First-principles data

Crystal	Symmetry	Case	Theory	Remark	Result	measured
ScBN2	P-6m2, hexagonal	-	rev-vdW-DF2	-	D(E) averaged from about 0.4 eV below to about 0.4 eV above E_F 0.280 states/eV per atom	-
CoPtGeSi	Pm	-	DFT (PBE)	-	V/N 14.3 Å³ per atom	-
HfZr3S8	P-4m2, tetragonal	-	DFT (PBE)	-	calculated E_g^dir 0.871 eV	-
YInN2	P4/nmm, tetragonal	-0.75% biaxial strain in the (001) plane	DFT (PBE)	-	V/N 13.8 Å³ per atom	-
YGa2AlN4	P2/m	-	r²SCAN+rVV10	-	θ_D from the mean sound velocity 643.0 K	-
cubic LaCuO3	-	started as Pm-3m	r²SCAN+D4	doubtful: it includes the strain energy of another functional's geometry	total energy with respect to the R-3c structure 16.34 meV atom⁻¹	-
BiSbSTe2	R3m, rhombohedral	-	r²SCAN+rVV10	-	V/N 30.9 Å³ per atom	-
LiAgFeNi3O8	R3m, rhombohedral	-	DFT (PBEsol)	-	E_form -1.03 eV atom⁻¹	-
Y5InN6	C2/m, monoclinic	on the lattice of Sc5InN6	DFT-LDA	-	calculated E_g^dir 0.517 eV	-
AuScO2	P6_3/mmc, hexagonal	+1.5% biaxial strain in the (0001) plane	HSE06 hybrid DFT	doubtful: the step to a band edge, which was taken from another method's bands, may not hold here	calculated E_g 3.25 eV	-
Li6PBi	P-6m2, hexagonal	+1.5% biaxial strain in the (0001) plane, other dimensions held	DFT (PBE)	-	lowest Γ-point phonon frequency excluding acoustic modes (imaginary reported as negative) 75.69 cm^-1	-
CsRbTeI6	F-43m, cubic	+3% uniaxial strain along [001]	SCAN	-	effective mass of electrons 0.25 mₑ	-
NaLiTaNbO6	C2, monoclinic	+2% biaxial strain in the (100) plane	SevenNet-l3i5 (machine-learned potential)	-	V/N 14.0 Å³ per atom	-
PbBr2	-	sheet	PBE0@PBE	-	electron affinity 3.70 eV	-
Si6GeC5	P31m, trigonal	+1.5% uniaxial strain along [11-20]	r2SCAN meta-GGA	-	directionally averaged hole effective mass (harmonic mean) 0.520 mₑ; strain energy 3.210 meV atom⁻¹; applied uniaxial stress (σ > 0 for tension) 5.885 GPa	-
spinel MnFe2O4	Fd-3m	-	r2SCAN meta-GGA	-	V/N 10.8 Å³ per atom	volume 10.96 Å³/atom (diffraction)